Task: estimate the PBE0@PBE result for GeSn2N4 [No. 6].
Answer: theoretical direct gap E_g,dir 1.946 eV

Q: What does RPBE give for ZrSi3O8 [P3]?
A: The theoretical direct gap E_g,dir is 5.254 eV.

Q: What does r²SCAN+D4 give for AgHF2 [No. 166]?
A: The theoretical direct gap E_g,dir is 1.921 eV.

Q: What does HSE give for WTiO5 [No. 107] (pressurized to 5 GPa)?
A: The theoretical direct gap E_g,dir is 1.985 eV.

Task: estimate the DFT-LDA result for CaSe [No. 225] (same cell size and shape as CaS).
Answer: theoretical direct gap E_g,dir 2.483 eV
Experimentally, unstrained CaSe (NaCl type, Fm-3m) has a smallest direct gap of 4.9 eV (single crystal, 2 K, direct gap at X point).

Q: What does HSE06@PBE give for antifluorite Li2O (biaxially strained by +0.8% in the (111) plane)?
A: The theoretical direct gap E_g,dir is 6.987 eV.

Q: What does GGA-PBEsol give for thortveitite-type Mg2As2O7 (uniaxial strain ε = -1.6% along [100])?
A: The theoretical direct gap E_g,dir is 3.218 eV.

Task: estimate the HSE06@PBE result for WZrO5 [No. 6].
Answer: theoretical direct gap E_g,dir 2.758 eV

Task: estimate the HSE06@PBE result for ilmenite-type SnZnO3 [No. 148].
Answer: theoretical direct gap E_g,dir 3.381 eV
Measurements on it find a band gap of 3.7 eV (powder, optical absorption).

Q: What does HSE06@PBE give for W4SeTe7 [No. 156]?
A: The theoretical direct gap E_g,dir is 1.067 eV.

Q: What does HSE06@PBE give for CsPbIClBr [Pmmm]?
A: The theoretical direct gap E_g,dir is 1.905 eV.

Q: What does HSE06@PBE give for ZrO2 [P42/nmc] (-1.5% uniaxial strain along [110])?
A: The theoretical direct gap E_g,dir is 6.146 eV.
In the lab, ZrO2 (tetragonal, P42/nmc) shows a smallest direct gap of 5.87 eV (film, nanostructure, 5 nm layers in Al2O3 nanolaminate, Al2O3 absorption subtracted, optical transmission and reflection).

Task: estimate the GGA-PBE result for Al2SbAs [No. 156].
Answer: theoretical direct gap E_g,dir 0.282 eV

Task: estimate the BLYP+D3 result for Zn5MgS6 [No. 156].
Answer: theoretical direct gap E_g,dir 2.401 eV

Q: What does HSE06@PBE give for LiI [No. 225]?
A: The theoretical direct gap E_g,dir is 5.248 eV.
In the lab, it shows a band gap of 6.1 eV (rock salt, mostly low-temperature values).

Q: What does GGA-PBE give for Ca3Zr2HfO9 [P-3m1]?
A: The theoretical direct gap E_g,dir is 3.583 eV.

Task: estimate the GGA-PBE result for NbNaO3 [No. 38] (uniaxial strain ε = -1% along [010]).
Answer: theoretical direct gap E_g,dir 2.893 eV
As measured, unstrained NbNaO3 (Pbcm) has a smallest direct gap of 4.45 eV (295 K, spectroscopic ellipsometry).

Q: What does GW (G₀W₀@PBE) give for Ge2Si3C5 [No. 156]?
A: The theoretical direct gap E_g,dir is 4.116 eV.

Q: What does PBEsol+D3 give for GaInTe2 [No. 160] (remark: doubtful: the gap is so narrow that the bands may be crossed or inverted)?
A: The theoretical direct gap E_g,dir is 0.043 eV.

Task: estimate the HSE result for Ga5InAs5Sb [No. 156] (same cell size and shape as InGa5P5Sb).
Answer: theoretical direct gap E_g,dir 0.834 eV

Q: What does HSE06@PBE give for AlGaIn2N4 [No. 156]?
A: The theoretical direct gap E_g,dir is 1.510 eV.

Q: What does PBE+D3(BJ) give for petedunnite (ZnCaSi2O6) [No. 15]?
A: The theoretical direct gap E_g,dir is 4.432 eV.

Task: estimate the GW (G₀W₀@PBE) result for cubic Na2S.
Answer: theoretical direct gap E_g,dir 4.172 eV

Q: What does WC give for SiO2 [No. 180] (uniaxial strain ε = +1.5% along [1-100])?
A: The theoretical direct gap E_g,dir is 6.412 eV.
In experiments on unstrained SiO2 (P42/mnm), the optical gap is 8.75 eV (single crystal, 290 K, optical absorption threshold).

Q: What does r²SCAN give for CdCl2 [No. 166] (+1.5% (0001) biaxial strain, out-of-plane dimension fixed)?
A: The theoretical direct gap E_g,dir is 4.193 eV.
As measured, unstrained CdCl2 (R-3m) has a band gap of 6.4 eV (single crystal, near-normal-incidence reflectance).

Q: What does HSE give for an isolated sheet of GeS2 (biaxially strained in plane by +1.6%)?
A: The theoretical direct gap E_g,dir is 2.668 eV.

Task: estimate the HSE06@PBE result for NbTaLiNaO6 [No. 146] (biaxially strained by -3% in the (11-20) plane).
Answer: theoretical direct gap E_g,dir 5.073 eV

Q: What does LAK give for AlIn3As4 [No. 25]?
A: The theoretical direct gap E_g,dir is 0.787 eV.

Task: estimate the DFT-LDA result for SnGeSb4Te8 [No. 10] (+1.5% [100] uniaxial strain, lateral dimensions fixed) (remark: doubtful: the gap is so narrow that the bands may be crossed or inverted).
Answer: theoretical direct gap E_g,dir 0.100 eV

Task: estimate the HSE result for an isolated sheet of P2Te2Se.
Answer: theoretical direct gap E_g,dir 1.057 eV

Task: estimate the HSE06@PBE result for diamond (C) (biaxially strained by +2% in the (001) plane).
Answer: theoretical direct gap E_g,dir 6.376 eV
In experiments on unstrained C (diamond, Fd-3m), the smallest direct gap is 7.4 eV (298 K).

Q: What does DFT-LDA give for K2ClBr [No. 166]?
A: The theoretical direct gap E_g,dir is 4.271 eV.